| compound | symmetry | case | measured | method | remark | result |
|---|---|---|---|---|---|---|
| Fe3PdPt3 | R3, rhombohedral | - | - | GGA-PBEsol | - | density of states within about 0.2 eV of the Fermi level 0.858 states/eV per atom; spin polarisation near the Fermi level -55.96 %; largest spin moment on one atom 2.974 μB |
| CuAu-ordered InGaP2 | P-4m2 | - | Ga0.5In0.5P (alloy, F-43m): band gap 1.98 eV | GW (G0W0@PBE) | - | computed band gap 1.4 eV |
| B2LuRu3 | P6/mmm, hexagonal | - | a = 5.439, c = 3.016 Å (diffraction) | r²SCAN | - | lattice constant a 5.445 Å; lattice constant c 3.011 Å; density 10.73 g/cm³; mean distance to the nearest neighbour 2.315 Å; shortest distance from Lu to its first shell of neighbours 3.011 Å; longest distance from Lu to its first shell of neighbours 3.144 Å |
| GeSSe | - | isolated sheet | - | optB88-vdW | doubtful: the gap is so narrow that the bands may be crossed or inverted | computed smallest direct gap 0.657 eV |
| SbSe4V | P-6m2, hexagonal | +0.5% [11-20] uniaxial strain | - | PBE+D3(BJ) | - | mean transverse strain -0.123 % |
| ordered Hf0.5Ti0.5I4 | P2, monoclinic | - | - | LDA | - | hole mass (harmonic mean over directions) 0.540 m_e |
| ordered Ta0.5Nb0.5C | P-6m2, hexagonal | +1% [11-20] uniaxial strain | - | LDA | - | density of states within about 0.2 eV of the Fermi level 0.450 states/eV per atom; mean Fermi velocity 5.898 10⁵ m/s |
| L12 LaPd3 | Pm-3m, cubic | - | - | SCAN | doubtful: it includes the strain energy of another functional's geometry | energy of formation -0.8 eV/atom |
| Nb2IrCo5 | Amm2 | - | - | GGA-PBEsol | - | density of states within about 0.2 eV of the Fermi level 0.875 states/eV per atom |
| Ag2AlGaO4 | C2/m, monoclinic | external pressure of 5 GPa | - | PET-OMAD-S+D3(BJ) (machine-learned potential) | - | volume 10 Å³/atom |
| CdMg3S2Se2 | P3m1, trigonal | - | - | GGA-PBEsol | - | hole mass (harmonic mean over directions) 0.442 m_e |
| cesium hexachlororhenate | Fm-3m, cubic | - | - | RPBE | - | Poisson's ratio (Hill average) 0.289; longitudinal speed of sound in a polycrystal 2.080 km/s; transverse speed of sound in a polycrystal 1.133 km/s; elastic Debye temperature 114.0 K |
| Al2CaHfO6 | P4/mmm, tetragonal | external pressure of 6 GPa | - | mBJ | - | mean electron mass 0.71 m_e |
| HgGeO3 | R32 | at 3 GPa | - | LDA | - | computed band gap 0.0 eV |
| CaCu2O2 | I4_1/amd, tetragonal | sheared by +0.75% between the [110] and [001] axes | - | GGA-PBE | - | mean distance to the nearest neighbour 1.941 Å |
| ordered Ga0.75Al0.25N | Amm2, orthorhombic | +2% [010] uniaxial strain | - | GGA-PBEsol | - | hole mass (harmonic mean over directions) 0.439 m_e; energy relative to the unstrained cell 3.740 meV/atom; uniaxial stress, positive in tension 5.443 GPa |
| Zr2CoP2 | P63/mmc | - | - | GGA-PBE | - | lattice constant a 3.806 Å; lattice constant c 12.83 Å |
| AlCuSSe | R3m, rhombohedral | - | - | PET-MAD-S 1.6 (machine-learned potential) | - | shear modulus (Hill average) 28.80 GPa; Young's modulus (Hill average) 74.55 GPa; elastic constant C11 131.9 GPa; elastic constant C12 58.90 GPa; elastic constant C13 24.10 GPa; elastic constant C33 88.19 GPa |
| CdMnSSe | Cm, monoclinic | -0.5% equibiaxial strain in (001) | - | GGA-PBEsol | - | lattice constant a 15.05 Å; lattice constant b 4.102 Å; lattice constant c 7.161 Å; density 4.729 g/cm³; mean distance to the nearest neighbour 2.457 Å; shortest distance from S to its first shell of neighbours 2.373 Å |
| K2AuGaH6 | Fm-3m | at 3 GPa | - | GGA-PBE | - | volume 12 Å³/atom |
| SSeW | P-3m1, trigonal | uniaxial ε_[11-20] = +1.5%, ε⊥ = 0 | - | GFN1-xTB (tight binding) | - | energy relative to the unstrained cell 2.335 meV/atom; uniaxial stress, positive in tension 2.720 GPa |
| CaZrO3 | Cm | -2.4% biaxial strain in the (010) plane | unstrained CaZrO3 (Pm-3m): volume 12.99 Å³/atom (diffraction) | GGA-PBE | - | volume 13 Å³/atom |
| Ag2Al2Cu | Immm, orthorhombic | +0.5% equibiaxial strain in (001) | - | EAM (force field) | doubtful: it relaxed to a cell whose proportions differ from the given one's by over 8% | volume 16 Å³/atom |
| cubic barium tin oxide | Pm-3m, cubic | uniaxial ε_[001] = +1%, ε⊥ = 0 | - | GGA-PBEsol | doubtful | hole mass (harmonic mean over directions) 0.976 m_e |